Simulation summary

Q: What does MACE-MPA-0 (machine-learned potential) give for MgCdNF (P3m1) (at 6 GPa)?
A: The V/N is 14.9 Å³/atom.

Q: What does EAM (force field) give for ordered W₀.₅Mo₀.₅Co₃ (P6̄m2, No. 187) (ε_[0001] = -2%, uniaxial)?
A: The energy relative to the unstrained structure is 4.320 meV atom⁻¹ and the σ (uniaxial, tension positive) is -5.726 GPa.

Task: estimate the LDA result for VTiW₂O₈ (Pmmm, No. 47) (remark: doubtful).
Answer: electronic DOS in a window of about ±0.4 eV centered on the Fermi energy 0.601 states/eV per atom

Q: What does r²SCAN give for ZrLi₄CO₆ (C2, No. 5)?
A: The calculated E_g (direct) is 5.003 eV.

Task: estimate the GGA-PBEsol result for HfGeO₄ (hafnium germanate) (C2/m, No. 12).
Answer: heat of formation -2.55 eV/atom

Q: What does HSE give for rutile tungsten dioxide (at the lattice parameters of IrO₂)?
A: The calculated band-gap energy is 0.00 eV.

Measurements on unstrained In2Ge2O7 (C2/m) find a volume of 12.54 Å³/atom (diffraction).
Task: estimate the r²SCAN result for In₂Ge₂O₇ (indium germanate) (Fd3̄m, No. 227) ((110) in-plane biaxial strain of +1%).
Answer: V/N 10.6 Å³/atom

Task: estimate the GGA-PBE result for Al₃ZnPd₁₂ (P4/mmm, No. 123).
Answer: calculated band-gap energy 0.00 eV

Q: What does SevenNet-l3i5 (machine-learned potential) give for Ge₃Si₁₁ (R3m, No. 160)?
A: The second-order elastic constant C44 is 39.52 GPa, the VRH Poisson's ratio is 0.284, the theoretical Vickers hardness (H_v, empirical model) is 6.580 GPa, the longitudinal wave velocity of the polycrystalline aggregate is 6.985 km s⁻¹, the polycrystalline shear wave velocity is 3.836 km s⁻¹ and the elastic Debye temperature θ_D is 460.7 K.

Q: What does PET-MAD-S 1.6+D3(BJ) (machine-learned potential) give for HfGeZrTiO₈ (I4̄, No. 82) ((001) in-plane biaxial strain of +2.4%)?
A: The energy relative to the unstrained structure is 17.99 meV atom⁻¹ and the average in-plane stress (σ_xx + σ_yy)/2 (tensile > 0) is 11.11 GPa.

Q: What does rVV10 give for ordered Ge₀.₅Sn₀.₅O (Cmc2₁, No. 36) (at the lattice parameters of CdSnO₂)?
A: The nearest-neighbor distance averaged over all atoms is 2.015 Å and the average distance from the Ge site to its 4 nearest neighbors is 2.196 Å.

Task: estimate the r²SCAN result for In3GaN2As2 (P-4m2).
Answer: electronic DOS in a window of about ±0.4 eV centered on the Fermi energy 0.132 states/eV per atom

Task: estimate the GGA-PBEsol result for ilmenite-type magnesium metastannate (R3̄, No. 148) (ε = +1.5% along [0001], all other strain components zero).
Answer: energy relative to the unstrained structure 1.554 meV atom⁻¹ and σ (uniaxial, tension positive) 3.360 GPa

Experiment gives BiZn (P63mc) a volume of 33.44 Å³/atom (diffraction).
Task: estimate the PET-MAD-S 1.6 (machine-learned potential) result for BiZn (Pbca, No. 61).
Answer: V/N 26.9 Å³/atom

Q: What does LDA give for ordered Sr₀.₅Ca₀.₅O (R3̄m, No. 166) (remark: without LO-TO splitting)?
A: The highest optical phonon frequency at Γ is 465 cm-1.

Task: estimate the GGA-PBEsol result for a freestanding sheet of GeSnS₂Se₂.
Answer: min. optical phonon freq. at Γ (imag. as negative) 75.09 cm-1